Calculated properties

- tetragonal Cu₅FCl₄ (I4/mmm): SevenNet-l3i5+D3(BJ) (machine-learned potential) mean atomic volume 16.0 Å^3/atom
- B2Cl3I3 (P-6), at 1 GPa: B3LYP calculated smallest valence-to-conduction band gap at the same k-point 4.093 eV
- monoclinic ZrRuSi (P2₁/m): r²SCAN formation energy -0.94 eV per atom
- kyanite (Al2SiO5) (P-1), +2% biaxial strain in the (001) plane, other dimensions held: HSE06 (remark: doubtful: a label or description may not fit the structure that was computed) calculated E_gap 7.32 eV; vs expt.: unstrained Al2SiO5 (kyanite, P-1): band gap = 9.4 eV (300 K, normal-incidence specular reflectance)
- orthorhombic Li₂MgCl₄ (Cmmm): rSCAN (remark: doubtful: it includes the strain energy of another functional's geometry) formation energy -2.11 eV per atom
- tetragonal Hf₅Mn₄Ru (P4/mmm): PBEsol (remark: without LO-TO splitting) ω_max(Γ) 229 cm-1
- orthorhombic VOF₂ (Imm2), ↑↓↑↓ spin order: rev-vdW-DF2 average nearest-neighbor distance ⟨d_NN⟩ 1.801 Å
- rhombohedral Bi₃SbSeTe₅ (R3m): rev-vdW-DF2 formation energy -0.22 eV per atom
- triclinic C₂₂H₁₂N₂O₂S (P1̄), P = 3 GPa: PET-OMat-S+D3(BJ) (machine-learned potential) (remark: without LO-TO splitting) ω_max(Γ) 3204 cm-1
- 15R-ZnS, +1.5% [0001] uniaxial strain: HSE06 mean strain normal to the load axis -0.358 %
- monoclinic Cu₂HgSnSeS₂Te (Cm): r²SCAN bulk modulus B 61 GPa
- cubic H₈N₂ClF (F4̄3m), P = 7.5 GPa: HSE06 electron effective mass 0.43 m0
- Hf8Ni4As3P (Cm), -0.75% biaxial strain in the (001) plane: HSE06 calculated E_gap 0.00 eV
- monoclinic Sc₅HfN₅ (C2/m), P = 9 GPa: r²SCAN mean atomic volume 12.0 Å^3/atom
- orthorhombic Ba₂SnAsBi (Cmc2₁): PBEsol DOS within ~0.2 eV of E_F 0.148 states/eV per atom
- hexagonal MnCo₇ (P6̄m2): MEAM (force field) bulk modulus B 193 GPa
- trigonal SnS₂O₆ (P3̄m1): r2SCAN+D3(BJ) (remark: doubtful: two programs disagree under rev-vdW-DF2) unit-cell parameter c 5.495 Å
- CuMnO2 (P-1), -2% uniaxial strain along [100]: r²SCAN electron effective mass 1.03 m0
- AmOBr, freestanding sheet: PBEsol+U largest atomic spin magnetic moment 6.115 μB
- cubic Si₃N₄, +1.6% [110] uniaxial strain: HSE06 mean atomic volume 8.3 Å^3/atom; vs expt.: unstrained Si3N4 (P63/m): volume = 10.39 Å³/atom (200 K, diffraction)
- trigonal P₂Se₃ (P3̄m1): r2SCAN+D3(BJ) (remark: doubtful: the gap is so narrow that the bands may be inverted) hole eff. mass (directional harmonic avg.) 0.332 m0
- orthorhombic BeSiN₂, (010) in-plane biaxial strain of -0.5%: HSE06 unit-cell edge length a 4.937 Å, b lattice parameter 5.741 Å, unit-cell parameter c 4.636 Å, D_calc 3.291 g cm⁻³, average nearest-neighbor distance ⟨d_NN⟩ 1.736 Å, shortest center-to-vertex distance in the Si coordination polyhedron 1.727 Å; vs expt.: BeSiN2 (Pna21): a = 4.977, b = 5.747, c = 4.674 Å (diffraction, on the paper's own axes); unstrained BeSiN2 (Pna21): density = 3.24 g/cm³ (298 K, X-ray)
- tetragonal GeSe₂ (I4̄2d), P = 2 GPa: PBEsol+D3(BJ)-ATM (remark: doubtful: it relaxed to a cell whose proportions differ from the given one's by over 8%) hole eff. mass (directional harmonic avg.) 0.259 m0
- PN2F5 (Immm): PET-MAD-S 1.6+D3(BJ) (machine-learned potential) (remark: without LO-TO splitting) ω_max(Γ) 2427 cm-1
- tetragonal Pt₄PdNi₅ (P4/mmm): PBEsol DOS within ~0.2 eV of E_F 1.543 states/eV per atom, DOS spin polarization near E_F -50.58 %, largest atomic spin magnetic moment 0.736 μB, spin-orbit-induced magnetic anisotropy energy (positive for an easy axis) 0.569 meV atom⁻¹, MAE density (easy axis if positive) 7.136 MJ/m³, orbital magnetic moment μ_L of the most magnetic species 0.029 μB
- rhombohedral CdHg₃Zn₃Te₇ (R3m): SevenNet-l3i5 (machine-learned potential) bulk modulus B 37 GPa
- cubic ZnTi₂O₄ (Fd3̄m): r²SCAN (remark: doubtful: the cells may be in different spin or electronic states, so their differences needn't come from the stated change) D_calc 4.940 g cm⁻³, average nearest-neighbor distance ⟨d_NN⟩ 1.981 Å, unit-cell edge length a 8.460 Å, mean bond length between the Zn site and its 4 nearest neighbours 1.955 Å
- trigonal Ba₅V₅O₁₄ (P3̄m1), P = 8 GPa: PBEsol total magnetic moment per atom 0.21 μ_B/atom
- L12 Pt3Sn (Pm-3m), +2% uniaxial strain along [111]: r²SCAN mean atomic volume 16.4 Å^3/atom; vs expt.: unstrained Pt3Sn (Pm-3m): volume = 16.00 Å³/atom (diffraction)
- hexagonal ZrTe₂ (P6₃mc), +1.2% [112̄0] uniaxial strain: rev-vdW-DF2 mean atomic volume 30.8 Å^3/atom
- orthorhombic Ta (Cccm): PBEsol DOS within ~0.2 eV of E_F 0.831 states/eV per atom
- orthorhombic Ta₂Mn₂FeAl (Cmcm): PBEsol formation energy -0.32 eV per atom